How well do first-principles methods describe half-Heusler ZrIrSb?

Transverse speed of sound: calculated: PET-OMat-S+D3(BJ) (machine-learned potential) 2.535 km/s; PET-OMAD-S (machine-learned potential) 2.345 km/s; LDA 2.638 km/s; HSE06 2.776 km/s; PBEsol 2.624 km/s; r2SCAN 2.69 km/s | lab: 2.486 km/s (polycrystal, 97% dense, 295 K, ultrasonic measurement)
Debye temperature: calculated: PBEsol 317.8 K; PET-OMat-S+D3(BJ) (machine-learned potential) 307.1 K; PET-OMAD-S (machine-learned potential) 285.3 K; HSE06 335 K; r2SCAN 323 K; LDA 322.4 K | lab: 297 K (polycrystal, 97% dense, from elastic constants, from ultrasonic sound speeds)
Longitudinal speed of sound: calculated: PBEsol 4.942 km/s; r2SCAN 5 km/s; PET-OMAD-S (machine-learned potential) 4.827 km/s; PET-OMat-S+D3(BJ) (machine-learned potential) 4.817 km/s; HSE06 5.101 km/s; LDA 4.991 km/s | lab: 4.479 km/s (polycrystal, 97% dense, 295 K, ultrasonic measurement)
Band gap: calculated: PBE 1.39 eV; SCAN 1.78 eV; r2SCAN+D4 1.68 eV; LDA 1.41 eV; r2SCAN+rVV10 1.69 eV; HSEsol 2.10 eV; r2SCAN 1.67 eV; HSE06 2.09 eV; TASK 1.92 eV; mBJ 1.48 eV; HSE12 2.36 eV; AK13 1.50 eV; PBEsol 1.41 eV; G0W0 with spin-orbit coupling 1.75 eV | lab: 1.9 eV (optical gap, diffuse reflectance)
Direct gap: calculated: HSE06 2.45 eV; rSCAN 2.09 eV; LDA 1.94 eV; TASK 2.33 eV; r2SCAN+rVV10 2.14 eV; HSE03 2.25 eV; PBE 1.55 eV; HSE12 2.70 eV; WC 1.70 eV; PBEsol 1.80 eV; MN12-L 2.07 eV; mBJ 1.97 eV; r2SCAN 2.05 eV; HSEsol 2.72 eV | lab: 1.9 eV (smallest direct gap, powder, diffuse reflectance)
Lattice thermal conductivity at 300 K: calculated: r2SCAN 19.29 W/(m K); PET-OMAD-S (machine-learned potential) 14.99 W/(m K); Boltzmann equation in r2SCAN 19.48 W/(m K); PBEsol 19.82 W/(m K) | lab: 9.3 W/(m K) (thermal conductivity, polycrystal, 97% dense, 300 K, laser flash)
Lattice constant a: calculated: r2SCAN 6.331 Å | lab: 6.292 Å (polycrystal, 295 K, X-ray diffraction)